{"compound": "calcium silicon nitride", "space_group": "Pna21", "system": "As substitutional on N (site 2 of 2), sublattice concentration 1/16", "method": "r2SCAN", "a [Å]": 5.546, "lattice parameter b [Å]": 7.188, "unit-cell parameter c [Å]": 5.287, "average nearest-neighbor distance at the 2-coordinate dopant site [Å]": 2.280, "ΔV/V (per-atom volumes) [%]": 6.291}
{"compound": "W2Ir9Ni", "space_group": "P4/mmm", "method": "r2SCAN", "a [Å]": 3.849, "unit-cell parameter c [Å]": 11.48}
{"compound": "Ir2PtNiAl4", "space_group": "P4mm", "method": "r2SCAN", "a [Å]": 2.949, "unit-cell parameter c [Å]": 12.20}
{"compound": "clinopyroxene magnesium metagermanate", "space_group": "C2/c", "method": "r2SCAN", "a [Å]": 9.594, "lattice parameter b [Å]": 8.913, "unit-cell parameter c [Å]": 5.161, "measured": "a = 9.59, b = 8.923, c = 5.155 Å (high clinopyroxene, 40 K, X-ray powder diffraction, on the paper's own axes)"}
{"compound": "Th3P4-type Pa3As4", "system": "Bi substitutional on As, sublattice concentration 1/16", "method": "r2SCAN", "a [Å]": 8.616, "average nearest-neighbor distance at the 9-coordinate dopant site [Å]": 3.151, "ΔV/V (per-atom volumes) [%]": 1.903}
{"compound": "Y3PdAl3Si2", "system": "(10-10)-cut slab, thickness ≈ 12 Å, indices referred to the ordered cell", "method": "PBEsol", "a [Å]": 4.210, "lattice parameter b [Å]": 6.834, "mean NN distance [Å]": 2.706, "vertical height h between the lowest and highest atoms [Å]": 10.77}
{"compound": "YRuRh2C", "space_group": "Cmmm", "method": "r2SCAN", "a [Å]": 5.881, "lattice parameter b [Å]": 5.889, "unit-cell parameter c [Å]": 4.113}
{"compound": "TiRu6Al5", "space_group": "I4/mmm", "method": "r2SCAN", "a [Å]": 4.245, "unit-cell parameter c [Å]": 17.93}
{"compound": "MgCd2Se3", "space_group": "Cm", "system": "P substitutional on Se (site 2 of 6), sublattice concentration 1/12", "method": "r2SCAN", "a [Å]": 22.41, "lattice parameter b [Å]": 4.264, "unit-cell parameter c [Å]": 7.368, "average nearest-neighbor distance at the 4-coordinate dopant site [Å]": 2.533, "ΔV/V (per-atom volumes) [%]": -0.959}
{"compound": "MgPb3Sn2Se6", "space_group": "P3m1", "system": "Bi substitutional on Pb (site 2 of 3), 11.1% Bi doping", "method": "r2SCAN", "remark": "doubtful: the k-mesh, or the interpolation on it, may be too coarse", "a [Å]": 4.203, "unit-cell parameter c [Å]": 21.34, "ΔV/V (per-atom volumes) [%]": -0.174}
{"compound": "BaMg6Sn2", "space_group": "P4/mmm", "method": "r2SCAN", "a [Å]": 4.815, "unit-cell parameter c [Å]": 10.34}
{"compound": "RbCN5O2", "space_group": "P1", "system": "P substituting for N (site 4 of 5), 1 in 20", "method": "HSE06", "a [Å]": 5.360, "lattice parameter b [Å]": 6.868, "unit-cell parameter c [Å]": 9.121, "average nearest-neighbor distance at the 2-coordinate dopant site [Å]": 1.471, "ΔV/V (per-atom volumes) [%]": 5.037}
{"compound": "La8Rh5Ag", "space_group": "I-4", "system": "Pd substitutional on Rh (site 2 of 2), sublattice concentration 1/10", "method": "r2SCAN", "a [Å]": 9.184, "unit-cell parameter c [Å]": 8.922, "average nearest-neighbor distance at the 4-coordinate dopant site [Å]": 2.940, "ΔV/V (per-atom volumes) [%]": 0.611}
{"compound": "Ba2LaRuO6", "space_group": "R-3", "system": "Br substituting for O, 1 in 18", "method": "r2SCAN", "remark": "not the ground state", "a [Å]": 6.250, "unit-cell parameter c [Å]": 15.10, "mean shortest interatomic distance from the doping site [Å]": 2.556, "ΔV/V (per-atom volumes) [%]": 5.811}
{"compound": "gamma-TiCu", "system": "Li substitutional on Cu, sublattice concentration 1/16", "method": "PBEsol", "a [Å]": 3.073, "unit-cell parameter c [Å]": 5.871, "average nearest-neighbor distance at the 9-coordinate dopant site [Å]": 2.595, "ΔV/V (per-atom volumes) [%]": 0.322}
{"compound": "GeSiN2O", "space_group": "Cc", "system": "Ga substitutional on Si, 25% Ga doping", "method": "r2SCAN", "a [Å]": 9.292, "lattice parameter b [Å]": 5.654, "unit-cell parameter c [Å]": 5.066, "average nearest-neighbor distance at the 4-coordinate dopant site [Å]": 1.877, "ΔV/V (per-atom volumes) [%]": 3.885}
{"compound": "Pt3Cu4", "space_group": "R3", "system": "Ni substitutional on Cu (site 1 of 2), sublattice concentration 1/16", "method": "r2SCAN", "a [Å]": 7.011, "unit-cell parameter c [Å]": 6.553, "average nearest-neighbor distance at the 12-coordinate dopant site [Å]": 2.643, "ΔV/V (per-atom volumes) [%]": -0.330}
{"compound": "Hf5Te8", "space_group": "C2/m", "method": "r2SCAN", "a [Å]": 13.29, "lattice parameter b [Å]": 8.072, "unit-cell parameter c [Å]": 9.596, "volumetric mass density [g/cm³]": 8.499, "mean NN distance [Å]": 2.865, "conventional unit-cell parameter β [degrees]": 133.5}
{"compound": "La3Cu3Bi4", "space_group": "I-43d", "system": "Se substitutional on Bi, sublattice concentration 1/16", "method": "r2SCAN", "a [Å]": 10.06, "average nearest-neighbor distance at the 3-coordinate dopant site [Å]": 2.748, "ΔV/V (per-atom volumes) [%]": -0.757}
{"compound": "Ba3SrAg", "space_group": "Pm-3m", "system": "Pd substitutional on Ag, 25% Pd doping", "method": "r2SCAN", "a [Å]": 6.555, "average nearest-neighbor distance at the 6-coordinate dopant site [Å]": 3.180, "ΔV/V (per-atom volumes) [%]": -2.238}
{"compound": "Ga3Al3B2P8", "space_group": "R3m", "system": "Si substitutional on Ga (site 2 of 3), 16.7% Si doping", "method": "r2SCAN", "a [Å]": 3.706, "unit-cell parameter c [Å]": 73.15, "average nearest-neighbor distance at the 4-coordinate dopant site [Å]": 2.261, "ΔV/V (per-atom volumes) [%]": -0.658}
{"compound": "Cr4GeC2As", "space_group": "P-6m2", "system": "N substitutional on C, sublattice concentration 1/8", "method": "PBEsol", "remark": "doubtful", "a [Å]": 2.938, "unit-cell parameter c [Å]": 11.63, "average nearest-neighbor distance at the 6-coordinate dopant site [Å]": 1.951, "ΔV/V (per-atom volumes) [%]": -0.026}
{"compound": "MgScSe2", "space_group": "R3m", "method": "r2SCAN", "a [Å]": 3.777, "unit-cell parameter c [Å]": 19.99}
{"compound": "W2Mo2S3Te5", "space_group": "P3m1", "system": "Sb substitutional on S (site 3 of 3), sublattice concentration 1/12", "method": "r2SCAN+rVV10", "a [Å]": 3.412, "unit-cell parameter c [Å]": 27.09, "average nearest-neighbor distance at the 3-coordinate dopant site [Å]": 2.723, "ΔV/V (per-atom volumes) [%]": 0.862}
{"compound": "MnCo2Ge", "space_group": "Fm-3m", "system": "Li substitutional on Mn, sublattice concentration 1/8", "method": "PBEsol", "a [Å]": 5.636, "average nearest-neighbor distance at the 8-coordinate dopant site [Å]": 2.469, "ΔV/V (per-atom volumes) [%]": -0.923}
{"compound": "Ga2Al2PAs3", "space_group": "Amm2", "system": "Sn substitutional on Al (next to 2 As and 2 P), sublattice concentration 1/8", "method": "r2SCAN", "a [Å]": 4.033, "lattice parameter b [Å]": 7.966, "unit-cell parameter c [Å]": 11.27, "average nearest-neighbor distance at the 4-coordinate dopant site [Å]": 2.623, "ΔV/V (per-atom volumes) [%]": 1.973}
{"compound": "InGa3Sb4", "space_group": "Pm", "method": "r2SCAN", "a [Å]": 7.252, "lattice parameter b [Å]": 4.394, "unit-cell parameter c [Å]": 7.628}
{"compound": "MgCd3Zn2O6", "space_group": "Cm", "system": "Al substituting for Zn (site 1 of 2), 1 in 4", "method": "r2SCAN", "a [Å]": 18.62, "lattice parameter b [Å]": 3.379, "unit-cell parameter c [Å]": 5.202, "average nearest-neighbor distance at the 4-coordinate dopant site [Å]": 1.795, "ΔV/V (per-atom volumes) [%]": -1.203}
{"compound": "ZnSnPAs", "space_group": "I212121", "system": "Be substitutional on Zn, sublattice concentration 1/8", "method": "r2SCAN", "a [Å]": 5.715, "lattice parameter b [Å]": 5.736, "unit-cell parameter c [Å]": 11.49, "average nearest-neighbor distance at the 4-coordinate dopant site [Å]": 2.278, "ΔV/V (per-atom volumes) [%]": -1.539}
{"compound": "zircon-type lutetium vanadate", "system": "Au substitutional on vanadium, sublattice concentration 1/8", "method": "HSE06", "a [Å]": 7.026, "unit-cell parameter c [Å]": 6.309, "average nearest-neighbor distance at the 4-coordinate dopant site [Å]": 1.890, "ΔV/V (per-atom volumes) [%]": 1.298}
{"compound": "MgAl2GeN4", "space_group": "Amm2", "method": "r2SCAN", "a [Å]": 3.143, "lattice parameter b [Å]": 6.344, "unit-cell parameter c [Å]": 8.925, "volumetric mass density [g/cm³]": 3.861, "mean NN distance [Å]": 1.864, "Al–neighbour distance averaged over the 4 closest atoms [Å]": 1.907}
{"compound": "SrCu4As2", "space_group": "P42/mnm", "method": "r2SCAN", "a [Å]": 7.632, "unit-cell parameter c [Å]": 3.923}